formula & space group & case & method & result & measured \\
\hline
magnesium aluminum boride MgAl3B8 & Pmmm, No. 47 & biaxially strained by +3.6% in the (001) plane & PET-MAD-S 1.6 (machine-learned potential) & lowest optical phonon frequency at Γ (imaginary shown as negative) 181.0 cm⁻¹ & - \\
InGaAsSb & Pmm2 & -1.5% biaxial strain in the (001) plane & PBEsol & cell volume per atom 27.9 Å³/atom & - \\
GeSi2C3 & P3m1, No. 156 & - & rVV10 & enthalpy of formation 0.49 eV/atom & - \\
δ-TiN & - & under uniaxial strain of -1.2% in the [111] direction & PBE & cell length a 4.239 Å; ρ 5.396 g/cm^3; mean nearest-neighbor separation 2.120 Å; min. Ti–1NN distance 2.120 Å; first-shell Ti bond distance (max.) 2.120 Å; average transverse strain 0.307 % & unstrained TiN (Fm-3m): a = 4.23 Å, density = 5.43 g/cm³ (theoretical density) \\
NaSbTe2 & P3m1, No. 156 & - & HSE06@PBE & calculated energy band gap 0.68 eV & NaSbTe2 (alloy, Fm-3m): band gap = 0.47 eV \\
indium gallium aluminum phosphide InGa3Al2P6 & R3, No. 146 & under uniaxial strain of -1% in the [1-100] direction & PBEsol & average transverse strain 0.239 % & - \\
Ta3CP2 & R32, No. 155 & - & PET-OMat-S (machine-learned potential) & Hill shear modulus 106.4 GPa; E_VRH 275.1 GPa; elastic stiffness c11 326.2 GPa; elastic stiffness c12 144.5 GPa; elastic stiffness c13 165.6 GPa; elastic stiffness c33 404.9 GPa & - \\
Ti7Ru3Al4 & P4mm & - & MACE-MPA-0 (machine-learned potential) & elastic stiffness c44 78.93 GPa & - \\
gold aluminum oxide AuAlO2 & P4/mmm, No. 123 & - & LDA & cell volume per atom 11.9 Å³/atom & - \\
Mg2Hg3Zn3S8 & P3m1 & - & PET-OMAD-S (machine-learned potential) & Hill shear modulus 19.12 GPa; E_VRH 52.01 GPa; elastic stiffness c11 84.83 GPa; elastic stiffness c12 48.81 GPa; elastic stiffness c13 45.88 GPa; elastic stiffness c33 109.8 GPa & - \\
AlBNP & P-6m2 & - & PBE+D3(BJ) & enthalpy of formation -0.45 eV/atom & - \\
ordered Cd0.5Hg0.5Te & R3m, No. 160 & - & PBE & cell volume per atom 37.0 Å³/atom & - \\
ScInGa2O6 & R3 & +1.5% biaxial strain in the (0001) plane & MACE-MPA-0 (machine-learned potential) & ΔE vs. the undeformed cell 5.476 meV atom⁻¹; mean biaxial stress (tension positive) 5.132 GPa & - \\
zirconium niobium nitride ZrNbN2 & P3m1, No. 156 & - & r²SCAN & density of states within about 0.4 eV of the Fermi energy 0.401 states/eV per atom & - \\
KMgAs & P4/nmm & - & PBEsol+D3(BJ) & cell volume per atom 24.9 Å³/atom & - \\
titanium iridium silicide Ti3IrSi4 & Pm, No. 6 & under uniaxial strain of -0.75% in the [100] direction & PET-MAD-S 1.6 (machine-learned potential) & cell volume per atom 14.3 Å³/atom & - \\